Simulation summary

GGA-PBE predicts that the potassium lanthanum platinum antimonide KLaPt$_{2}$Sb$_{2}$ (space group Pmm2) ((001) biaxial strain, ε = -0.5%) has a lattice parameter a of 4.472 Å, a b-axis lattice constant of 4.568 Å, a unit-cell edge length c of 7.910 Å, a ρ$_{calc}$ of 8.341 g/cm3, a mean nearest-neighbour distance of 2.881 Å and a shortest bond length from K to its first coordination sphere of 3.458 Å.
GGA-PBEsol predicts that the copper manganese lead telluride Cu$_{2}$MnPbTe$_{4}$ (space group I$\bar{4}$2m) (4 GPa) has a lattice parameter a of 5.976 Å, a unit-cell edge length c of 11.99 Å, a ρ$_{calc}$ of 6.977 g/cm3, a mean nearest-neighbour distance of 2.548 Å and a mean distance d$_{avg}$ of the 4 nearest atoms from the Pb site of 2.913 Å.
GGA-PBE gives Sr2FeNiO6 (space group P4/mmm) a lattice parameter a of 3.853 Å, a unit-cell edge length c of 7.632 Å, a ρ$_{calc}$ of 5.653 g/cm3, a mean nearest-neighbour distance of 2.061 Å, a shortest bond length from Ni to its first coordination sphere of 1.927 Å and a maximum distance from Ni to its first-shell neighbors of 1.942 Å.
GGA-PBE gives the lanthanum palladium antimonide LaPd$_{2}$Sb$_{2}$ (space group P4/nmm) a lattice parameter a of 4.693 Å, a unit-cell edge length c of 10.57 Å, a ρ$_{calc}$ of 8.492 g/cm3, a mean nearest-neighbour distance of 2.818 Å, a shortest bond length from Pd to its first coordination sphere of 2.614 Å and a maximum distance from Pd to its first-shell neighbors of 2.706 Å. Measurements on LaPd2Sb2 (P4/nmm) find a = 4.568, c = 10.266 Å (polycrystal).
GGA-PBEsol gives the tungsten titanium oxide WTiO$_{4}$ (space group Cmmm) (5 GPa) a lattice parameter a of 6.593 Å, a b-axis lattice constant of 6.813 Å, a unit-cell edge length c of 2.822 Å, a ρ$_{calc}$ of 7.746 g/cm3, a mean nearest-neighbour distance of 1.957 Å and a shortest bond length from Ti to its first coordination sphere of 1.953 Å.
GGA-PBEsol gives the lanthanum indium nitride LaIn$_{2}$N$_{3}$ (space group P$\bar{3}$m1) (P$\bar{3}$m1-ordered, unlike-pair fraction 33%) a lattice parameter a of 3.478 Å, a unit-cell edge length c of 8.162 Å, a ρ$_{calc}$ of 7.974 g/cm3 and a mean nearest-neighbour distance of 2.407 Å.
PBE+U predicts that the rubidium magnesium iron fluoride Rb$_{2}$MgFe$_{3}$F$_{12}$ (space group C2/m) has a lattice parameter a of 12.70 Å, a b-axis lattice constant of 7.460 Å, a unit-cell edge length c of 7.404 Å and a β (conventional cell) of 124.2 °.
GGA-PBE predicts that the magnesium zinc cadmium oxide MgZn$_{3}$Cd$_{2}$O$_{6}$ (space group Cm) ((100) biaxial strain, ε = -1%) has a lattice parameter a of 12.62 Å, a b-axis lattice constant of 3.362 Å, a unit-cell edge length c of 7.950 Å, a ρ$_{calc}$ of 5.490 g/cm3, a mean nearest-neighbour distance of 2.029 Å and a shortest bond length from Cd to its first coordination sphere of 2.196 Å.
PBE+U predicts that the cesium rubidium nickel fluoride CsRb$_{2}$Ni$_{2}$F$_{9}$ (space group P6$_{3}$/mmc) has a lattice parameter a of 6.213 Å and a unit-cell edge length c of 14.72 Å.
r²SCAN gives 8H-SiC (-1.5% uniaxial deformation along [0001]) a lattice parameter a of 3.083 Å, a unit-cell edge length c of 19.84 Å, a ρ$_{calc}$ of 3.262 g/cm3, a mean nearest-neighbour distance of 1.869 Å, a shortest bond length from C to its first coordination sphere of 1.867 Å and a maximum distance from C to its first-shell neighbors of 1.883 Å. When unstrained SiC (8H, P63mc) is measured, a = 3.079, c = 20.147 Å. When unstrained SiC (α, P63mc) is measured, the density is 3220 kg/m³ (298 K).
GGA-PBEsol gives Co2HfSi2 (space group I4/mmm) (+1.6% uniaxial strain along [001]) a lattice parameter a of 3.673 Å, a unit-cell edge length c of 9.674 Å, a ρ$_{calc}$ of 8.973 g/cm3, a mean nearest-neighbour distance of 2.346 Å, a shortest bond length from Si to its first coordination sphere of 2.221 Å and a maximum distance from Si to its first-shell neighbors of 2.339 Å.
GGA-PBE gives SrPbZr2O6 (space group Pmm2) a lattice parameter a of 4.158 Å, a b-axis lattice constant of 8.349 Å, a unit-cell edge length c of 4.272 Å, a ρ$_{calc}$ of 6.420 g/cm3, a mean nearest-neighbour distance of 2.162 Å and a shortest bond length from Pb to its first coordination sphere of 2.518 Å.
GGA-PBEsol predicts that Mg$_{2}$GeSiO$_{6}$ (space group Cc) has a lattice parameter a of 9.514 Å, a b-axis lattice constant of 8.908 Å, a unit-cell edge length c of 5.087 Å, a ρ$_{calc}$ of 3.863 g/cm3, a mean nearest-neighbour distance of 1.752 Å and a β (conventional cell) of 101.9 °.
GGA-PBEsol predicts that the indium gallium phosphide In$_{3}$Ga$_{2}$P$_{5}$ (space group R3m) (-0.75% uniaxial deformation along [11$\bar{2}$0]) has a lattice parameter a of 4.030 Å, a unit-cell edge length c of 49.65 Å, a ρ$_{calc}$ of 4.579 g/cm3, a mean nearest-neighbour distance of 2.435 Å, a shortest bond length from P to its first coordination sphere of 2.349 Å and a maximum distance from P to its first-shell neighbors of 2.545 Å.
GGA-PBE predicts that HfNbIr2O8 (space group C2/m) has a lattice parameter a of 9.372 Å, a b-axis lattice constant of 6.395 Å, a unit-cell edge length c of 4.687 Å, a ρ$_{calc}$ of 9.267 g/cm3, a mean nearest-neighbour distance of 2.020 Å and a β (conventional cell) of 90.06 °.
GGA-PBEsol predicts that TiWSi4 (space group Amm2) (-2% uniaxial strain along [100]) has a lattice parameter a of 3.796 Å, a b-axis lattice constant of 3.378 Å, a unit-cell edge length c of 12.85 Å, a ρ$_{calc}$ of 6.934 g/cm3, a mean nearest-neighbour distance of 2.537 Å and a shortest bond length from Ti to its first coordination sphere of 2.592 Å.
GGA-PBE predicts that TaSi2CGe2 (space group P3m1) (-1.5% biaxial strain in the (0001) plane) has a lattice parameter a of 3.485 Å, a unit-cell edge length c of 20.09 Å, a ρ$_{calc}$ of 6.202 g/cm3, a mean nearest-neighbour distance of 2.168 Å, a shortest bond length from C to its first coordination sphere of 1.928 Å and a maximum distance from C to its first-shell neighbors of 2.082 Å.
GGA-PBE predicts that MgZn3S4 (space group Pmm2) (+3% biaxial strain in the (001) plane) has a lattice parameter a of 4.009 Å, a b-axis lattice constant of 8.027 Å, a unit-cell edge length c of 5.300 Å, a ρ$_{calc}$ of 3.395 g/cm3, a mean nearest-neighbour distance of 2.387 Å and a shortest bond length from Zn to its first coordination sphere of 2.367 Å.
GGA-PBEsol predicts that the Mn-Fe-Ni compound MnFe$_{2}$Ni$_{9}$ (space group Cmmm) ((001) biaxial strain, ε = -1.5%) has a lattice parameter a of 4.870 Å, a b-axis lattice constant of 14.61 Å, a unit-cell edge length c of 3.556 Å, a ρ$_{calc}$ of 9.121 g/cm3, a mean nearest-neighbour distance of 2.422 Å and a shortest bond length from Ni to its first coordination sphere of 2.417 Å.
LDA gives the cobalt nickel germanide Co$_{2}$NiGe$_{6}$ (space group P$\bar{3}$m1) (9 GPa) a lattice parameter a of 3.871 Å, a unit-cell edge length c of 9.408 Å, a ρ$_{calc}$ of 8.330 g/cm3, a mean nearest-neighbour distance of 2.342 Å, a shortest bond length from Ni to its first coordination sphere of 2.373 Å and a maximum distance from Ni to its first-shell neighbors of 2.403 Å.
PBE+U predicts that the europium yttrium rhenium carbide EuY$_{2}$ReC$_{7}$ (space group Cmcm) has a lattice parameter a of 3.799 Å, a b-axis lattice constant of 18.88 Å and a unit-cell edge length c of 8.020 Å.
GGA-PBE predicts that the Sr-Co-Ga compound SrCoGa (space group Pbcm) has a lattice parameter a of 5.886 Å, a b-axis lattice constant of 7.542 Å and a unit-cell edge length c of 5.692 Å.
GGA-PBEsol predicts that Na$_{6}$SbBi (space group P$\bar{6}$m2) (-1% uniaxial deformation along [0001]) has a lattice parameter a of 5.362 Å, a unit-cell edge length c of 9.436 Å, a ρ$_{calc}$ of 3.313 g/cm3, a mean nearest-neighbour distance of 3.106 Å, a shortest bond length from Bi to its first coordination sphere of 3.096 Å and a maximum distance from Bi to its first-shell neighbors of 3.485 Å.
GGA-PBE gives tetragonal ZrO$_{2}$ (+1% uniaxial deformation along [110]) a lattice parameter a of 3.634 Å, a unit-cell edge length c of 5.276 Å, a ρ$_{calc}$ of 5.872 g/cm3, a mean nearest-neighbour distance of 2.081 Å, a shortest bond length from O to its first coordination sphere of 2.081 Å and a maximum distance from O to its first-shell neighbors of 2.081 Å. As measured, unstrained ZrO2 (P42/nmc) has a = 3.592, c = 5.179 Å (diffraction). As measured, unstrained ZrO2 (tetragonal, P42/nmc) has a density of 6.05 g/cm³ (ceramic, Y2O3-stabilised (Y-TZP)).